1. magnesia [R-3m, #166]: rigid-ion Morse (force field) volume 9.6 Å³/atom [measured: MgO (Fm-3m): volume 9.34 Å³/atom (296 K, diffraction)]
2. Au2Sc [I4/mmm, #139]: DFT (LDA) volume 17.5 Å³/atom
3. ordered Ge0.375Si0.625 [P3m1, #156], -1.5% (0001) biaxial strain: PET-MAD-S 1.6 (machine-learned potential) volume 20.6 Å³/atom
4. 1T-ZrTe2 [P-3m1]: r²SCAN+rVV10 volume 31.0 Å³/atom
5. Ba2BiTaO6 [P4/mmm]: PET-OMat-S (machine-learned potential) volume 16.3 Å³/atom
6. Ag2Cu7NiPd2 [Pmm2, #25]: MACE-MPA-0 (machine-learned potential) volume 13.5 Å³/atom
7. InAl2P2As [Imm2]: DFT (PBE) volume 23.4 Å³/atom
8. hafnium germanate [Pmn21, #31]: DFT (PBEsol) volume 10.9 Å³/atom [measured: HfGeO4 (I41/a): volume 10.34 Å³/atom (diffraction)]
9. CuNi [P-6m2, #187]: DFT (PBEsol) volume 10.8 Å³/atom
10. HfZrTiN3 [Imm2]: DFT (PBEsol) volume 10.9 Å³/atom
11. PTO [R3m, #160]: MACE-MPA-0 (machine-learned potential) volume 13.0 Å³/atom [measured: PbTiO3 (P4mm): volume 12.68 Å³/atom (298 K, diffraction)]
12. Chevrel-phase Mo6S8Sn: DFT (PBEsol) volume 17.9 Å³/atom [measured: volume 18.54 Å³/atom (diffraction)]